First-principles data

According to DFT (PBEsol), CoNi7 (space group Cmmm) (remark: doubtful: it relaxed to a cell whose proportions differ from the given one's by over 8%) has a mean atomic volume of 10.4 A^3/atom.
According to rVV10, 2H-Se$_{2}$W (space group P6$_{3}$/mmc) has a mean atomic volume of 21.4 A^3/atom. In the lab, it shows a volume of 20.26 Å³/atom (diffraction).
According to DFT (PBEsol), PdNi2Ga (space group P4/mmm) has a mean atomic volume of 12.2 A^3/atom.
According to DFT-LDA, SiSSe (space group P21/c) has a mean atomic volume of 23.4 A^3/atom.
According to LAK, CaCuTeF (space group P4/nmm) (+0.75% biaxial strain in the (001) plane) has a mean atomic volume of 19.7 A^3/atom.
According to HISS+SOC, Al$_{4}$Ni$_{5}$Ti (space group P4/mmm) has a mean atomic volume of 11.9 A^3/atom.
According to r2SCAN meta-GGA, ordered AlSi$_{0.75}$Ge$_{0.25}$P (space group Cm) has a mean atomic volume of 20.8 A^3/atom.
At the rVV10 level, F$_{4}$Fe (space group Cmmm) (remark: not the ground state) shows a mean atomic volume of 12.7 A^3/atom.
According to r2SCAN meta-GGA, Bi$_{2}$Ge$_{2}$O$_{7}$ (space group C2/m) has a mean atomic volume of 14.7 A^3/atom.
At the r2SCAN+SOC level, AlHf$_{2}$ (space group I4/mcm) shows a mean atomic volume of 20.2 A^3/atom.
At the vdW-DF2 level, OSb$_{2}$Se$_{2}$ (space group Cmc2$_{1}$) shows a mean atomic volume of 27.2 A^3/atom.
At the HSE06 hybrid DFT level, Ag$_{2}$HfSeTe$_{2}$ (space group Cmc2$_{1}$) shows a mean atomic volume of 26.5 A^3/atom.
At the DFT-LDA level, PdAg (space group P-6m2) shows a mean atomic volume of 15.0 A^3/atom.
At the DFT (PBEsol) level, Nb$_{3}$Si$_{2}$ (space group P4/mbm) shows a mean atomic volume of 15.6 A^3/atom.
According to r2SCAN+SOC, AlSc$_{2}$Zn (space group Cmmm) has a mean atomic volume of 18.8 A^3/atom.
According to PET-OMAD-S+D3(BJ) (machine-learned potential), Ba$_{2}$I$_{6}$RbTl (space group R3) (remark: doubtful: it relaxed to a cell whose proportions differ from the given one's by over 8%) has a mean atomic volume of 47.0 A^3/atom.
According to DFT (PBEsol), Ag$_{3}$FO$_{4}$S (space group P-43m) (under 16 GPa pressure) has a mean atomic volume of 11.8 A^3/atom.
At the r2SCANh level, ordered Mg$_{0.25}$Cd$_{0.75}$O (space group Cmmm) shows a mean atomic volume of 12.2 A^3/atom.
At the DFT (PBEsol) level, CrRuTa$_{2}$ (space group Fm-3m) shows a mean atomic volume of 14.9 A^3/atom.
According to HISS, CoCuTiW (space group Pmmm) (+1% [001] uniaxial strain) has a mean atomic volume of 13.1 A^3/atom.
At the HSE06 hybrid DFT level, Ge$_{5}$Pb$_{3}$ (space group Amm2) shows a mean atomic volume of 29.4 A^3/atom.
According to HISS, CdS$_{2}$SeZn$_{2}$ (space group C222) (biaxially strained by +1.5% in the (001) plane) has a mean atomic volume of 20.4 A^3/atom.
According to DFT-LDA, PtSSe$_{7}$Zr$_{3}$ (space group P3m1) has a mean atomic volume of 22.0 A^3/atom.
According to HSE06 hybrid DFT, Cu$_{2}$Ir (space group Immm) has a mean atomic volume of 12.8 A^3/atom.
According to r2SCAN meta-GGA, BiF$_{6}$Fr (space group R-3) (remark: doubtful: two programs disagree under PBEsol) has a mean atomic volume of 19.7 A^3/atom.
According to r2SCAN meta-GGA, BaMg$_{2}$O$_{3}$ (space group Immm) (biaxially strained by -1.5% in the (010) plane) has a mean atomic volume of 12.9 A^3/atom.
According to HSE06 hybrid DFT, Sn2Si2CGe3 (space group Amm2) (at 2 GPa) has a mean atomic volume of 20.9 A^3/atom.
According to optB88-vdW, PRbSe$_{3}$ (space group Immm) has a mean atomic volume of 31.1 A^3/atom. As measured, PRbSe3 (P3121) has a volume of 29.22 Å³/atom (100 K, diffraction).
At the optB88-vdW level, Ag$_{5}$Sr (space group P6/mmm) (biaxially strained by +1.5% in the (11-20) plane) shows a mean atomic volume of 22.2 A^3/atom. As measured, unstrained Ag5Sr (P6/mmm) has a volume of 21.47 Å³/atom (diffraction).
According to r2SCAN meta-GGA, AuCoSn$_{4}$ (space group P4/mmm) has a mean atomic volume of 22.1 A^3/atom.
At the r2SCAN meta-GGA level, HfPd2 (space group I4/mmm) shows a mean atomic volume of 16.8 A^3/atom.
At the r2SCAN+D3(BJ) level, AlInO$_{3}$ (space group Cmc2$_{1}$) shows a mean atomic volume of 12.1 A^3/atom.